Calculated properties

When rhombohedral Cu2 Mn3 O8 Te1 (R-3m) is calculated with PBE+U, the highest spin magnetic moment among all atomic sites is 4.370 μB.
We ran HSEsol on tetragonal barium ferromolybdate (I4/mmm) and found that its highest spin magnetic moment among all atomic sites is 3.996 μB. Experimentally, Ba2FeMoO6 (I4/mmm) has an ordered moment of 0.38 μB (tetragonal double perovskite, for Fe, 290 K, at room temperature, far below saturation value, neutron diffraction Rietveld).
When orthorhombic Cs1 In1 O4 V1 (Imm2) is calculated with PBE+U, the highest spin magnetic moment among all atomic sites is 0.940 μB.
We ran PBE on a two-dimensional structure of Cl6 Cr1 V1 (in-plane uniaxial ε = +0.5%, ⊥ shortest lattice translation) and found that its highest spin magnetic moment among all atomic sites is 3.019 μB.
We ran r2SCAN on rhombohedral Cd1 Cr3 Ni1 O8 (R-3m) and found that its highest spin magnetic moment among all atomic sites is 2.370 μB.
When trigonal Co1 O6 Zn5 (P3m1) is calculated with PBE, the highest spin magnetic moment among all atomic sites is 2.600 μB.
When orthorhombic As2 Ca1 O10 V2 (Fdd2) is calculated with r2SCAN, the highest spin magnetic moment among all atomic sites is 1.080 μB.
When monoclinic Al1 Cr1 Fe1 Sb1 (P2<sub>1</sub>) is calculated with PBE, the highest spin magnetic moment among all atomic sites is 2.138 μB.
We ran LDA+U on orthorhombic Fe1 Na2 O3 (Cmc2<sub>1</sub>) (ε<sub>biax</sub> = -0.5% in the (001) plane) and found that its highest spin magnetic moment among all atomic sites is 3.193 μB, its energy relative to the unstrained structure is 0.240 meV/atom and its average of the two in-plane principal stresses (tension taken as positive) is -0.558 GPa.
When cubic F6 K2 Mo1 Na1 (Fm-3m) is calculated with WC, the highest spin magnetic moment among all atomic sites is 1.662 μB.
When triclinic F5 O2 Pb2 V1 (P-1) is calculated with PBE+U, the highest spin magnetic moment among all atomic sites is 0.000 μB.
When rhombohedral Al1 Bi1 Fe2 O6 (R3) (sheared by +2.4% between the [1-100] and [0001] axes) is calculated with PBEsol+U, the highest spin magnetic moment among all atomic sites is 4.277 μB.
We ran PBE+U on monoclinic Ba5 N1 Ni4 O13 (Pm) and found that its highest spin magnetic moment among all atomic sites is 1.610 μB.
We ran PBE+U on KNa3GdPb6 (P63/mmc) and found that its highest spin magnetic moment among all atomic sites is 7.060 μB.
When a two-dimensional structure of cupric chloride (isotropic in-plane strain of +2%) is calculated with PBE, the highest spin magnetic moment among all atomic sites is 0.489 μB.
When MgCu3O4 (P-43m) (at 12 GPa) is calculated with PBE, the highest spin magnetic moment among all atomic sites is 0.496 μB.
We ran PBE+U on monoclinic Mn3 O12 Sr1 V4 (C2/m) and found that its highest spin magnetic moment among all atomic sites is 4.540 μB.
When orthorhombic Ni3 Pd2 (Immm) (magnetic moments reversed on every other (110) plane) is calculated with PBE, the highest spin magnetic moment among all atomic sites is 0.638 μB and the relative energy E<sub>rel</sub> (FM-initialized state taken as zero) is 71.45 meV per Ni atom.
When tetragonal chromium dibromide (P4<sub>2</sub>/mnm) is calculated with HSE06, the highest spin magnetic moment among all atomic sites is 3.813 μB.
We ran PBEsol on rhombohedral Bi2 Fe1 O6 Sc1 (R3) (ε<sub>biax</sub> = -1% in the (0001) plane) and found that its highest spin magnetic moment among all atomic sites is 3.937 μB, its energy relative to the unstrained structure is 2.613 meV/atom and its average of the two in-plane principal stresses (tension taken as positive) is -3.000 GPa.
We ran vdW-DF-cx on tetragonal S10 Ta3 V1 (P4mm) (P = 2 GPa) (remark: doubtful) and found that its highest spin magnetic moment among all atomic sites is 0.412 μB.
We ran HSE06 on cubic Co1 Hf1 La2 O6 (Fm-3m) (remark: not the ground state) and found that its highest spin magnetic moment among all atomic sites is 2.655 μB.
When CuMnSbO4 (Pnma) is calculated with r2SCAN, the highest spin magnetic moment among all atomic sites is 4.540 μB.
When rhombohedral Cr1 Ge1 Te3 (R-3) (ε<sub>biax</sub> = +2% in the (0001) plane) is calculated with LDA, the highest spin magnetic moment among all atomic sites is 3.450 μB. Experiment gives unstrained Cr1 Ge1 Te3 (layered van der Waals crystal, ferromagnetic, R-3) an ordered moment of 3 μB (single crystal, for Cr, 10 K, magnetization).
When tetragonal cobalt monoxide (I-4m2) is calculated with PBEsol+U, the highest spin magnetic moment among all atomic sites is 2.548 μB. Experimentally, CoO (Fm-3m) has an ordered moment of 3.98 μB (for Co).
We ran r2SCAN on trigonal Co1 Cu2 F1 O2 (P-3m1) and found that its highest spin magnetic moment among all atomic sites is 2.740 μB.
When orthorhombic Ag1 Cr2 Cu1 S8 Ti2 (Imm2) is calculated with r²SCAN+rVV10, the highest spin magnetic moment among all atomic sites is 2.997 μB.
We ran r2SCAN on monoclinic Cr2 Fe3 Ni1 O8 (C2/m) and found that its highest spin magnetic moment among all atomic sites is 3.900 μB.
We ran AM05 on triclinic Cu1 F12 Fe1 Pt2 (P-1) (under uniaxial strain of -2.25% in the [100] direction, other dimensions fixed) and found that its highest spin magnetic moment among all atomic sites is 3.898 μB.
We ran HSE06 on Cu2NiSe3 (P-6m2) (at 6 GPa) (remark: doubtful: the run may have ended in a false, metastable or unconverged electronic or spin state) and found that its highest spin magnetic moment among all atomic sites is 1.042 μB.
When tetragonal Ca2 Mn2 N1 (P4/mmm) (ε<sub>biax</sub> = +1% in the (001) plane) is calculated with PBEsol (remark: doubtful: differences from other cells or methods may come from unequal k-meshes, smearings or other settings), the highest spin magnetic moment among all atomic sites is 3.881 μB.
When cubic iron trifluoride (Pm-3m) is calculated with r2SCAN, the highest spin magnetic moment among all atomic sites is 4.354 μB. When FeF3 (pyrochlore, Fd-3m) is measured, the ordered moment is 3.32 μB (for Fe, neutron diffraction).